Formula & Space group & System & Method & Remark & Ionization energy [eV] & measured \\
\hline
YHSe₂ & - & 2D sheet & r²SCAN+D3(BJ)-ATM & - & 6.3 & - \\
Al₂SiSe (110) surface & I4̄2d, tetragonal & slab thickness = 8.0 Å & r²SCAN+D3(BJ) & - & 5.3 & - \\
CsBH₄ (110) surface & F4̄3m, cubic & slab thickness = 12.8 Å & LDA & - & 6.1 & - \\
Al₆PAs₅ (100) surface & C2, monoclinic & slab thickness = 6.0 Å & vdW-DF-cx & - & 5.4 & - \\
Cs₂AgCuBr₆ (100) surface & I4/mmm, tetragonal & slab thickness = 11.1 Å & r2SCAN & - & 6.4 & - \\
Nb2O3 & C2/c & (100) surface, 8.2 Å film & HISS+SOC & - & 4.7 & - \\
In₂BSb₃ (100) surface & I4̄m2, tetragonal & slab thickness = 4.2 Å & r2SCAN & - & 4.4 & - \\
TeAsCl & P6₃mc, hexagonal & 2D sheet, layer count 1 & HISS & doubtful & 7.9 & - \\
Y₂Se₃ (101̄1) surface & R3̄c, rhombohedral & slab thickness = 8.8 Å & r²SCAN+rVV10 & - & 6.7 & - \\
PbCdSn2S4 & Pm & sheet, 2 layers & HISS & doubtful & 2.9 & - \\
ZrSe₂ (100) surface & Pca2₁, orthorhombic & slab thickness = 6.7 Å & rev-vdW-DF2 & - & 4.5 & ZrSe2 (P-3m1): ionisation energy 6.12 eV (single crystal, (001) face, photoemission) \\
YInO₃ (001) surface & Pnma, orthorhombic & slab thickness = 10.9 Å & r²SCAN+D3(BJ) & - & 5.9 & - \\
Cd₂OSe (100) surface & Cmc2₁, orthorhombic & slab thickness = 3.7 Å & r2SCAN & - & 6.0 & - \\
Ba₂Zn₂SiSn (112̄0) surface & P6̄m2, hexagonal & slab thickness = 4.5 Å & HSE06 & - & 3.1 & - \\
rocksalt SrS (110) surface & - & slab thickness = 6.3 Å & PBEsol & - & 3.8 & - \\
LiMnF4 & P21/c & (110) surface, 8.5 Å film & HSE06 & - & 8.9 & - \\